First-principles data

| Compound | Space group | System | experiment | Theory | Remark | Result |
|---|---|---|---|---|---|---|
| tetragonal CsO2 | #139 | biaxial ε∥ = +1%, (110) plane | unstrained CsO2 (I4/mmm): volume = 24.55 Å³/atom (diffraction) | CHGNet 0.3.0 (machine-learned potential) | - | V/N 25.8 Å³ per atom |
| Cl3FK4 | #221 | - | - | LAK | doubtful: it includes the strain energy of another functional's geometry | ΔE_mix vs. Fm-3m KCl and Fm-3m KF 79.09 meV atom⁻¹ |
| As3In4Sb | #121 | - | - | GGA-PBEsol | - | unit-cell parameter a 6.201 Å; lattice constant c 12.38 Å; D_calc 5.620 g/cm3; mean nearest-neighbour (NN) spacing 2.661 Å |
| AlBTi3 | #221 | constrained to the Ti3AlC lattice | - | r²SCAN | - | electron-phonon interaction constant lambda 0.374; mean free path of electrons at room temperature 3.676 nm |
| Ca4S3Te | #221 | - | - | PET-OMAD-S (machine-learned potential) | - | V/N 24.7 Å³ per atom |
| CGeTi2 MAX phase | #194 | - | - | GGA-PBE | - | density of electronic states g(E) within roughly 0.2 eV on either side of the Fermi level 0.391 states/eV per atom |
| AlB2N2P | #119 | -3.6% axial strain in the [100] direction | - | rev-vdW-DF2 | - | hole effective mass (harmonic mean over directions) 0.366 m₀; E_strained − E_unstrained 17.31 meV atom⁻¹; uniaxial stress (+ tensile, − compressive) -16.70 GPa |
| L10 AuCu | - | - | - | r²SCAN | - | density of electronic states g(E) within roughly 0.2 eV on either side of the Fermi level 0.291 states/eV per atom; mean carrier speed at the Fermi energy 11.75 10⁵ m/s |
| rocksalt PbTe | #225 | biaxial ε∥ = +1%, (001) plane | unstrained PbTe (Fm-3m): highest zone-centre phonon = 31.69 cm⁻¹ (300 K, zone-centre TO phonon) | GGA-PBEsol | without LO-TO splitting | highest-frequency Γ mode without LO–TO splitting 46 cm⁻¹ |
| W | Im-3m | - | a = 3.16 Å (bcc, 298 K), density = 19.3 g/cm³ (bulk) | GGA-PBEsol | - | unit-cell parameter a 3.156 Å; D_calc 19.41 g/cm3; mean nearest-neighbour (NN) spacing 2.734 Å; avg. distance from W to its 8 NNs 2.734 Å |
| Cu3Au-type Cu3Pt | - | +1.2% axial strain in the [001] direction | - | MEAM (force field) | - | lowest zone-center optical phonon frequency (negative if imaginary) 104.6 cm⁻¹ |
| LiPt7 | #225 | - | - | MACE-MPA-0 (machine-learned potential) | - | ΔEf -0.25 eV per atom |
| C2Ca | #139 | under 5 GPa | - | GGA-PBEsol | doubtful | hole effective mass (harmonic mean over directions) 2.131 m₀ |
| TeZn | - | +3% strain along [111], no Poisson relaxation | unstrained TeZn (zincblende, F-43m): band gap = 2.28 eV (300 K) | GLLB-SC | - | computed smallest direct gap 1.818 eV |
| 3C-CSi | #216 | -0.8% axial strain in the [110] direction | unstrained CSi (F-43m): volume = 10.35 Å³/atom (diffraction) | MACE-MPA-0 (machine-learned potential) | - | V/N 10.5 Å³ per atom |
| zinc-blende GaAs | F-43m | +4.5% biaxial strain in the (001) plane | - | GFN1-xTB (tight binding) | - | E_strained − E_unstrained 22.27 meV atom⁻¹; direction-averaged in-plane stress σip (positive for tension) 3.109 GPa |